Computed values

tetragonal K2PdBr4 (potassium tetrabromopalladate(II)) (space group I4/mmm) by DFT-PBE (remark: doubtful) => mean density of states in a window of roughly ±0.2 eV centred on E_F 0.215 states/eV per atom
RbKAs2F12 (space group P-1), -1.6% biaxial strain in the (001) plane by MACE-MPA-0 (machine-learned potential) => cell volume per atom 16.2 A^3/atom
PNbS4 (space group I-4), +2% biaxial strain in the (001) plane by DFT-PBEsol => lowest zone-center optical phonon frequency (negative if imaginary) 96.84 cm^-1
Br1 Cl1 Co1, two-dimensional crystal, isotropic in-plane strain of +1.5% by DFT-PBEsol => mean nearest-neighbour distance 2.445 Å, out-of-plane distance between the outermost atoms 2.941 Å, shortest bond length from Cl to its first coordination sphere 2.395 Å, longest Cl–X distance (X = first-shell neighbor) 2.415 Å
V17MnGa2Ge4 (space group Pmm2) by DFT-PBE => a-axis lattice constant 4.732 Å, cell parameter along the b axis 4.748 Å, unit-cell edge length c 14.36 Å
tetragonal perovskite barium titanate, +2.4% biaxial strain in (110), no Poisson relaxation by rigid-ion Morse (force field) (remark: doubtful) => total energy per atom referenced to zero strain 17.21 meV per atom, average in-plane stress (tensile positive) 8.444 GPa
GaN (gallium nitride) by rVV10 => cell volume per atom 11.9 A^3/atom [measured: volume = 11.52 Å³/atom (diffraction)]
rhombohedral Bi2 La1 O6 Ti1 (space group R3) by DFT (LDA) => calculated electronic band gap 0.00 eV
GeSe (space group Cmcm) by DFT (LDA) => cell volume per atom 21.3 A^3/atom [measured: GeSe (Pnma): volume = 22.57 Å³/atom (diffraction)]
HfZrTi2O8 (space group Pm) by GLLB-SC (remark: doubtful) => directional harmonic mean hole mass ⟨1/m_h*⟩⁻¹ 3.656 mₑ
trigonal Al3 As6 B2 Ga1 (space group P31m) by DFT-PBEsol => calculated minimum direct band gap 0.531 eV
orthorhombic HfZrO4 (HZO) (space group Cmmm), +1.6% strain along [001], no Poisson relaxation by HSE06@PBE => calculated minimum direct band gap 5.620 eV